Computed values

Calculations on strontium palladium germanide (Sr4Pd3Ge) (Pmm2) with DFT (r2SCAN) (remark: metallic, and in good metals electrons carry most of the heat) yield a bulk-to-shear modulus ratio of 2.58, a longitudinal speed of sound of 3.27 km/s, a transverse sound velocity of 1.65 km/s, a Debye sound velocity vD of 1.86 km/s, a Debye temp. of 181 K and a minimum lattice thermal conductivity κ_min of 0.39 W m⁻¹ K⁻¹. Calculations on the Sc-Cu compound Sc2Cu7 (R-3m) with DFT (r2SCAN) (remark: metallic, and in good metals electrons carry most of the heat) yield a bulk-to-shear modulus ratio of 2.59, a longitudinal speed of sound of 5.25 km/s, a transverse sound velocity of 2.65 km/s, a Debye sound velocity vD of 2.97 km/s, a Debye temp. of 367 K and a minimum lattice thermal conductivity κ_min of 1.0 W m⁻¹ K⁻¹. With DFT (r2SCAN), we obtain for the Hf-Pd-Ag compound Hf2Pd2Ag (P4/mbm) (remark: metallic, and in good metals electrons carry most of the heat) a bulk-to-shear modulus ratio of 3.05, a longitudinal speed of sound of 4.13 km/s, a transverse sound velocity of 1.97 km/s, a Debye sound velocity vD of 2.22 km/s, a Debye temp. of 250 K and a minimum lattice thermal conductivity κ_min of 0.65 W m⁻¹ K⁻¹. Calculations on C18H14F4I2N2S2 (P-1) with r2SCAN+rVV10 yield a bulk-to-shear modulus ratio of 1.97, a longitudinal speed of sound of 2.78 km/s, a transverse sound velocity of 1.53 km/s, a Debye sound velocity vD of 1.71 km/s, a Debye temp. of 220 K and a minimum lattice thermal conductivity κ_min of 0.61 W m⁻¹ K⁻¹. With r2SCAN+U, we obtain for rhodonite (manganese metasilicate) a bulk-to-shear modulus ratio of 2.26, a longitudinal speed of sound of 6.60 km/s, a transverse sound velocity of 3.48 km/s, a Debye sound velocity vD of 3.89 km/s, a Debye temp. of 511 K and a minimum lattice thermal conductivity κ_min of 1.5 W m⁻¹ K⁻¹. With DFT (r2SCAN), we obtain for the V-Mo compound V13Mo2 (P-1) (remark: metallic, and in good metals electrons carry most of the heat) a bulk-to-shear modulus ratio of 3.00, a longitudinal speed of sound of 5.90 km/s, a transverse sound velocity of 2.83 km/s, a Debye sound velocity vD of 3.19 km/s, a Debye temp. of 396 K and a minimum lattice thermal conductivity κ_min of 1.1 W m⁻¹ K⁻¹. With DFT (r2SCAN), we obtain for the Nb-Cr-Ga compound Nb6CrGa (Pm-3) (remark: metallic, and in good metals electrons carry most of the heat) a bulk-to-shear modulus ratio of 1.98, a longitudinal speed of sound of 5.85 km/s, a transverse sound velocity of 3.21 km/s, a Debye sound velocity vD of 3.58 km/s, a Debye temp. of 413 K and a minimum lattice thermal conductivity κ_min of 1.0 W m⁻¹ K⁻¹. With r2SCAN+U, we obtain for Ba2CeNbO6 (C2/m) a bulk-to-shear modulus ratio of 2.92, a longitudinal speed of sound of 5.54 km/s, a transverse sound velocity of 2.69 km/s, a Debye sound velocity vD of 3.02 km/s, a Debye temp. of 357 K and a minimum lattice thermal conductivity κ_min of 0.96 W m⁻¹ K⁻¹. Calculations on zinc cobalt aluminum oxide (Zn3CoAl8O16) (P-4m2) with r2SCAN+U yield a bulk-to-shear modulus ratio of 1.98, a longitudinal speed of sound of 8.83 km/s, a transverse sound velocity of 4.85 km/s, a Debye sound velocity vD of 5.41 km/s, a Debye temp. of 762 K and a minimum lattice thermal conductivity κ_min of 2.3 W m⁻¹ K⁻¹. Calculations on the La-Co compound La4Co (I41/amd) with DFT (r2SCAN) (remark: metallic, and in good metals electrons carry most of the heat) yield a bulk-to-shear modulus ratio of 2.22, a longitudinal speed of sound of 2.78 km/s, a transverse sound velocity of 1.47 km/s, a Debye sound velocity vD of 1.65 km/s, a Debye temp. of 153 K and a minimum lattice thermal conductivity κ_min of 0.31 W m⁻¹ K⁻¹. With DFT (r2SCAN), we obtain for hafnium gallium antimonide (Hf6GaSb2) (P-62m) (remark: metallic, and in good metals electrons carry most of the heat) a bulk-to-shear modulus ratio of 1.92, a longitudinal speed of sound of 4.23 km/s, a transverse sound velocity of 2.34 km/s, a Debye sound velocity vD of 2.61 km/s, a Debye temp. of 282 K and a minimum lattice thermal conductivity κ_min of 0.65 W m⁻¹ K⁻¹. Calculations on Fe2VTe4 (C2/m) with DFT (r2SCAN) (remark: metallic, and in good metals electrons carry most of the heat) yield a bulk-to-shear modulus ratio of 1.86, a longitudinal speed of sound of 2.51 km/s, a transverse sound velocity of 1.40 km/s, a Debye sound velocity vD of 1.56 km/s, a Debye temp. of 157 K and a minimum lattice thermal conductivity κ_min of 0.34 W m⁻¹ K⁻¹. Calculations on the Y-Au-Zn compound Y4AuZn3 (P4/mmm) with DFT (r2SCAN) (remark: metallic, and in good metals electrons carry most of the heat) yield a bulk-to-shear modulus ratio of 1.88, a longitudinal speed of sound of 4.21 km/s, a transverse sound velocity of 2.35 km/s, a Debye sound velocity vD of 2.62 km/s, a Debye temp. of 275 K and a minimum lattice thermal conductivity κ_min of 0.62 W m⁻¹ K⁻¹. With DFT (r2SCAN), we obtain for AgGaS2 (Pna21) a bulk-to-shear modulus ratio of 3.19, a longitudinal speed of sound of 4.54 km/s, a transverse sound velocity of 2.13 km/s, a Debye sound velocity vD of 2.40 km/s, a Debye temp. of 257 K and a minimum lattice thermal conductivity κ_min of 0.63 W m⁻¹ K⁻¹. Experiment gives AgGaS2 (I-42d) a Debye temperature of 255 K. With DFT (r2SCAN), we obtain for magnesium zinc sulfide (MgZn3S4) (P-43m) a bulk-to-shear modulus ratio of 2.40, a longitudinal speed of sound of 5.65 km/s, a transverse sound velocity of 2.93 km/s, a Debye sound velocity vD of 3.28 km/s, a Debye temp. of 357 K and a minimum lattice thermal conductivity κ_min of 0.86 W m⁻¹ K⁻¹. Calculations on the Nb-Ru-Ga compound Nb2Ru3Ga (P4/mmm) with DFT (r2SCAN) (remark: metallic, and in good metals electrons carry most of the heat) yield a bulk-to-shear modulus ratio of 3.13, a longitudinal speed of sound of 5.76 km/s, a transverse sound velocity of 2.73 km/s, a Debye sound velocity vD of 3.07 km/s, a Debye temp. of 370 K and a minimum lattice thermal conductivity κ_min of 1.0 W m⁻¹ K⁻¹.